Simulation summary

Compound & Symmetry & Functional & Remark & Heat of formation [eV/atom] & experiment \\
\hline
V$_4$IrAu & P4/mmm & TM & doubtful: the cell isn't fully relaxed & -0.11 & - \\
KRb2InF4 & Pm & PET-MAD-S 1.6 (machine-learned potential) & - & -2.65 & - \\
AgNaSn$_2$F$_6$ & R3 & SCAN+rVV10 & doubtful: it includes the strain energy of another functional's geometry & -2.28 & - \\
α-PbO2-type GeO2 & Pbcn & r2SCAN meta-GGA & - & -1.78 & GeO2 (hexagonal, P3121): formation enthalpy = -551 kJ/mol, or -1.904 eV/atom (298 K) \\
low-temperature orthorhombic NaCN & Pmmn & r2SCAN meta-GGA & - & -0.35 & NaCN (cubic, Fm-3m): formation enthalpy = -90.8 kJ/mol (298 K) \\
TiNi2Sn & Fm-3m & RPA@r²SCAN & - & -0.46 & formation enthalpy = -187 kJ/mol, or -0.485 eV/atom (298 K, direct reaction calorimetry) \\
Hf3TaP & Pm-3m & DFT (PBEsol) & - & 0.00 & - \\
TaZnGaSi & I$\bar{4}$m2 & r2SCAN meta-GGA & - & -0.12 & - \\
AuAg$_4$Sn & C2/m & GAM & - & -0.06 & - \\
CdZnOS & P4/nmm & r2SCAN meta-GGA & - & -0.96 & - \\
TiNi$_4$Al$_5$ & P4/mmm & r2SCAN meta-GGA & - & -0.64 & - \\
ordered Hg$_{0.8}$Cd$_{0.2}$S$_{0.6}$Se$_{0.4}$ & I4mm & DFT (PBEsol) & - & -0.16 & - \\
Ga4Ge2TeSe & I-4 & DFT-LDA & - & -0.22 & - \\
AuInPd$_2$ & P4/mmm & rSCAN & doubtful: it includes the strain energy of another functional's geometry & -0.42 & - \\
ordered CuAl$_{1.5}$Ga$_{0.5}$O$_4$ & R$\bar{3}$m & MACE-MPA-0 (machine-learned potential) & - & -2.20 & - \\
ordered Ga$_2$Te$_{1.5}$Se$_{1.5}$ & P1 & r2SCAN meta-GGA & - & -0.55 & - \\
Ta$_2$Hf$_5$ & I4/mmm & optB88-vdW & - & 0.09 & - \\
PtInSi & F$\bar{4}$3m & r²SCAN+rVV10 & - & -0.37 & - \\
La$_3$Sn & I4/mmm & r2SCAN meta-GGA & - & -0.52 & - \\
Ag$_2$ZnGa & Cmmm & revTPSS & doubtful: it includes the strain energy of another functional's geometry & -0.03 & - \\
Ti$_3$Ta$_3$C$_2$N$_4$ & P3m1 & HSE06 hybrid DFT & - & -1.26 & - \\
Ba$_3$Pd$_3$Zn$_3$CdSi$_2$ & Cm & r2SCAN meta-GGA & - & -0.48 & - \\
Au$_2$Al & Cmmm & HSE06 hybrid DFT & - & -0.27 & Au2Al (γ): formation enthalpy = -104.7 kJ/mol \\
Mg3Hg2ZnS6 & P3m1 & r²SCAN+SOC & - & -1.07 & - \\
Ga$_2$Al$_4$P$_3$As$_3$ & P$\bar{4}$m2 & r2SCAN meta-GGA & - & -0.61 & - \\
Cu$_2$Ge & Fm$\bar{3}$m & WC & - & 0.27 & - \\
K2LiI2Br & Immm & PET-OMat-S (machine-learned potential) & - & -1.55 & - \\
ordered AlP$_{0.8}$Sb$_{0.2}$ & I$\bar{4}$m2 & PBEsol+D3(BJ) & - & -0.37 & - \\
Ti$_4$PtS$_5$Se$_5$ & P3m1 & rVV10 & - & -1.08 & - \\
YScCu & I4mm & DFT (PBEsol) & - & -0.11 & - \\
ordered In$_{0.4}$Sc$_{0.6}$N & C2/m & RPA@r²SCAN & - & -1.18 & - \\
PdPtSi2 & Pmc21 & r2SCAN meta-GGA & - & -0.60 & - \\